Calculated properties

crystal; symmetry; system; functional; remark; result; experiment
FeSi-type CrSi; -; -4.5% axial strain in the [110] direction; HSE06; -; calculated band gap Eg 0.0 eV; unstrained CrSi (P213): band gap 0 eV (metallic, no gap)
SrNiSeO₆; P312, #149; -; MACE-MPA-0+D3(BJ) (machine-learned potential); without LO-TO splitting; highest-frequency Γ mode without LO–TO splitting 649 cm-1; -
CeCuHf₂N₄; Cmcm, #63; (001) in-plane biaxial strain of +2.4%, no out-of-plane cell relaxation; HSE06; -; "D(E) averaged from about 0.4 eV below to about 0.4 eV above EF 0.094 states/eV per atom; spin polarization near EF 62.14 %; highest spin moment of any atom 0.862 μB"; -
V3Ru2; C2/m; -; HSE06; -; V/N 13 Å^3/atom; -
Ba₂Sr₄TiO₈; I4/mmm, #139; -; r2SCAN; -; "lattice parameter along the a axis 7.241 Å; c-axis lattice parameter 10.34 Å; density 4.905 g/cc; mean nearest-neighbor separation 2.322 Å"; -
ScCo2; Fd-3m; -; PBEsol; -; ΔEf -0.4 eV atom⁻¹; formation enthalpy -97.49 kJ/mol (powder, direct synthesis calorimetry)
NaSrSbCl₆; P312, #149; -; HLE17; doubtful; conduction-band effective mass 1.93 m_0; -
PbMoF6; P312; -3% uniaxial strain along [0001]; sX-LDA; -; calculated band gap Eg 2.1 eV; -
Au₆Pd₂Sn₃Sb; Pmm2, #25; in the Ni₆Pd₂Sn₃Sb lattice; vdW-DF-cx; -; D(E) averaged from about 0.4 eV below to about 0.4 eV above EF 0.347 states/eV per atom; -
In₃PAsSb; Pm, #6; -1.2% axial strain in the [100] direction; r2SCAN; -; "lattice parameter along the a axis 7.501 Å; lattice constant b 4.394 Å; c-axis lattice parameter 10.73 Å; density 5.370 g/cc; mean nearest-neighbor separation 2.621 Å; shortest Sb–X distance (X in the first shell) 2.770 Å"; -
ordered CrSeCl₀.₅I₀.₅; Pmm2, #25; (001) in-plane biaxial strain of +3%, no out-of-plane cell relaxation; MVS; -; magnetic moment 1.0 μB per atom; -
HfCuSn; Pnma; -; SevenNet-0 (machine-learned potential); -; lowest q = 0 optical phonon frequency ν_opt (minus sign if imaginary) 37.15 cm-1; -
Rh₃Co₄Ru; Cm, #8; -; PBEsol; -; ΔEf 0.1 eV atom⁻¹; -
PbNbS3; Pm-3m; -; PBEsol; -; ΔEf -0.6 eV atom⁻¹; -
Xe; Im-3m, #229; at a pressure of 3 GPa; PET-OMAD-S+D3(BJ) (machine-learned potential); -; V/N 40 Å^3/atom; -
Ag₂B; P6₃/mmc, #194; -; HSE06; -; V/N 14 Å^3/atom; -